DFT results

TASK predicts that CaPb2BrCl5 [Cm] has a reciprocal of the direction-averaged inverse hole effective mass of 2.645 m_e.
DFT-r2SCAN predicts that CaAg4P2 (calcium silver phosphide) [Cmmm] has a near-Fermi-level density of states (DOS, window half-width ≈ 0.2 eV) of 0.242 states/eV per atom.
DFT-HSE06 predicts that beta-PbO (-0.5% biaxial strain in the (100) plane) has a calculated minimum direct band gap of 3.258 eV. In the lab, unstrained PbO (P4/nmm) shows a smallest direct gap of 2.84 eV (300 K, optical absorption).
DFT-r2SCAN predicts that L12 FePt3 [Pm-3m] (+1.5% uniaxial strain along [110]) (remark: not the ground state) has a magnetic moment per atom of 1.19 Bohr magnetons per atom. As measured, unstrained FePt3 (disordered, Fm-3m) has a saturation moment per atom of 1 μB (disordered by plastic deformation, 24.9 at.% Fe).
DFT-r2SCAN predicts that RbKSc2S4 [P-6m2] has an electron effective mass of 0.72 m_e.
DFT-r2SCAN predicts that SiGe [Fmmm] (at 3 GPa) has a calculated minimum direct band gap of 0.288 eV.
DFT-r2SCAN gives NiAs-type SnCu (-2.4% biaxial strain in the (10-10) plane) (remark: doubtful) an E(ε) − E(0) of 8.566 meV per atom.
DFT-PBEsol predicts that Cd2ZnSe3 [Imm2] has a volume of 26.0 Å³/atom.
DFT-PBEsol predicts that intermetallic MgPd5 [P-62m] (on the lattice of RuPd5) has a calculated energy band gap of 0.00 eV.
mBEEF predicts that TiAgCl6 (titanium silver chloride) [P-1] has a magnetic moment per atom of 0.12 Bohr magnetons per atom.
DFT-r2SCAN gives BaSrAu2Ga2Sn4 [Amm2] a lowest zone-center optical phonon frequency (negative if imaginary) of 46.79 cm⁻¹.
DFT-r2SCAN predicts that Si4C3Ge [P-43m] (+3% biaxial strain in the (001) plane) has an E(ε) − E(0) of 21.88 meV per atom and an average in-plane normal stress (+ tensile, − compressive) of 8.934 GPa.
DFT-HSE06 gives BaPt2Cu2 [I4/mmm] a lowest zone-center optical phonon frequency (negative if imaginary) of 50.75 cm⁻¹.
DFT-HSE06 predicts that SrPdZnGa2 [I-4m2] has a lowest zone-center optical phonon frequency (negative if imaginary) of 18.04 cm⁻¹.
DFT (LDA) gives intermetallic Zr4IrGa [I422] a formation energy from the elements of -0.58 eV/atom.
DFT (LDA) predicts that TiPt5P (titanium platinum phosphide) [P4/mmm] has a formation energy from the elements of -0.71 eV/atom.
DFT-PBEsol predicts that LaSc3O6 (lanthanum scandium oxide) [R3] has a formation energy from the elements of -3.56 eV/atom.
DFT-r2SCAN predicts that Hf2PbC (hafnium lead carbide) [P6_3/mmc] (+1.5% biaxial strain in the (0001) plane, other dimensions held) has a nearest-neighbor distance averaged over all atoms of 2.516 Å, a minimum distance from C to its nearest neighbors of 2.302 Å and a longest C bond length in the first coordination shell of 2.302 Å.
DFT-r2SCAN predicts that AlB3P2Sb2 [Cmm2] has a cell parameter a of 7.172 Å, a length of lattice vector b of 7.323 Å, a lattice constant c of 5.192 Å, a volumetric mass density of 4.444 g/cm³, a nearest-neighbor distance averaged over all atoms of 2.151 Å and a minimum distance from P to its nearest neighbors of 2.053 Å.
DFT-PBEsol predicts that CsRbS [R-3m] has a second-order elastic constant C33 of 24.08 GPa, a second-order elastic constant C44 of 8.71 GPa, a Poisson's ratio from the Hill-averaged bulk and shear moduli of 0.310, a polycrystalline P-wave velocity of 2.752 km/s, a transverse acoustic velocity vT in polycrystalline form of 1.443 km/s and a Debye temperature (elastic) of 140.0 K.
DFT-r2SCAN gives CrVO4-type GaPO4 [Cmcm] a volumetric mass density of 4.425 g/cm³, a nearest-neighbor distance averaged over all atoms of 1.589 Å, a cell parameter a of 5.188 Å, a length of lattice vector b of 7.677 Å, a lattice constant c of 6.207 Å and an average distance from the Ga site to its 6 nearest neighbors of 1.996 Å. As measured, GaPO4 (trigonal, P3121) has a density of 3.567 g/cm³.
SCAN+rVV10 predicts that KAlO2 [P63/mmc] has a volume of 11.0 Å³/atom. In the lab, KAlO2 (Pbca) shows a volume of 14.35 Å³/atom (300 K, diffraction).
DFT-r2SCAN gives intermetallic PtAu2Zn [Cmm2] a volume of 15.9 Å³/atom.
DFT-r2SCAN gives MgPd5P (magnesium palladium phosphide) [P4/mmm] a formation energy from the elements of -0.61 eV/atom.